First-principles data

- In5GaAl2O12 (P1), +1% biaxial strain in the (100) plane: r²SCAN total (electronic + ionic) dielectric constant 12
- ordered K0.5Rb0.5AlO2 (I-4): r²SCAN total (electronic + ionic) dielectric constant 9
- PbSn2ZnSe4 (Cm): GGA-PBEsol (remark: doubtful) total (electronic + ionic) dielectric constant 39
- Al1 Ir1 Li1 Ta1 (F-43m), +4.5% biaxial strain in the (001) plane, other dimensions held: r²SCAN+D3(BJ) total (electronic + ionic) dielectric constant 36
- ordered BeSn0.5Si0.5P2 (I-4), +3% biaxial strain in the (001) plane, other dimensions held: GGA-PBEsol (remark: doubtful) total (electronic + ionic) dielectric constant 12
- Ag1 Al1 Ga4 S8 (P-42m): GGA-PBEsol total (electronic + ionic) dielectric constant 10
- Li3Tl2Br5 (C2/m): GGA-PBEsol total (electronic + ionic) dielectric constant 15
- Al1 Ga1 Mg1 S2 Se1 Te1 (P1): GGA-PBEsol total (electronic + ionic) dielectric constant 9
- ordered Mg0.75Cd0.25O (Pmmm), +1.5% uniaxial strain along [100], other dimensions held: GGA-PBEsol total (electronic + ionic) dielectric constant 18
- Ba1 C1 F2 O3 Zn1 (P63/m): GGA-PBEsol total (electronic + ionic) dielectric constant 13
- Be1 Ca1 H1 Sb1 (P3m1): r²SCAN total (electronic + ionic) dielectric constant 15
- Br4 I2 In1 Na1 Sr2 (P1), at 0.5 GPa: r²SCAN total (electronic + ionic) dielectric constant 9
- Al2 F9 Sc1 (P-3m1): r²SCAN+D3(BJ)-ATM total (electronic + ionic) dielectric constant 5
- Al3 Ga1 In2 N6 (P31m): GGA-PBEsol total (electronic + ionic) dielectric constant 10
- ordered Ta0.75Nb0.25CoSi (P-43m): r²SCAN total (electronic + ionic) dielectric constant 28
- Bi1 O2 Se1 Y1 (I4mm): GGA-PBEsol total (electronic + ionic) dielectric constant 41
- KRbTl2O2 (Cm), -0.8% biaxial strain in the (010) plane: r²SCAN total (electronic + ionic) dielectric constant 10
- 2H-YCuO2 (P63/mmc), +2.4% shear strain between [11-20] and [1-100]: GGA-PBEsol total (electronic + ionic) dielectric constant 11
- N3 W1 Y1 (R3c), -3% uniaxial strain along [11-20], other dimensions held: GGA-PBEsol total (electronic + ionic) dielectric constant 77
- Mg2 Se3 Si1 Te1 (Cm): r²SCAN total (electronic + ionic) dielectric constant 7
- S2 Sn1 (Fd-3m), +1.8% shear strain between [001] and [110]: GGA-PBEsol (remark: doubtful) total (electronic + ionic) dielectric constant 14; vs experiment: unstrained S2 Sn1 (P-3m1): static permittivity = 17.8 (in the basal plane)
- Li2 Na1 S1 Se3 Ta1 (Cm): r²SCAN total (electronic + ionic) dielectric constant 4
- Br3 Cl1 H3 I2 Li3 (Cm), +1% biaxial strain in the (001) plane, other dimensions held: r²SCAN total (electronic + ionic) dielectric constant 5
- Ra1 S2 (C2/c): GGA-PBEsol total (electronic + ionic) dielectric constant 10
- Al1 Bi2 O6 Sc1 (R3), +0.75% biaxial strain in the (0001) plane: r²SCAN+D3(BJ) total (electronic + ionic) dielectric constant 45
- Ba1 Bi2 O6 Zr1 (R-3), at 3 GPa: r²SCAN total (electronic + ionic) dielectric constant 57
- Mg2SiO4 (Cmc21), +1.2% biaxial strain in the (001) plane: r²SCAN total (electronic + ionic) dielectric constant 18; vs experiment: unstrained Mg2SiO4 (forsterite, Pnma): static permittivity = 6.22 (298 K)
- Be1 Cd3 S3 Te1 (R3m): GGA-PBEsol (remark: doubtful) total (electronic + ionic) dielectric constant 11
- Al1 H1 Na1 P1 (P63mc), at 5 GPa: GGA-PBEsol total (electronic + ionic) dielectric constant 9
- K2HfF4BrCl (Cm): GGA-PBEsol total (electronic + ionic) dielectric constant 8
- cubic CdO2: r²SCAN total (electronic + ionic) dielectric constant 9
- Al1 Ba2 O6 Ta1 (Fm-3m): r²SCAN+D3(BJ)-ATM total (electronic + ionic) dielectric constant 23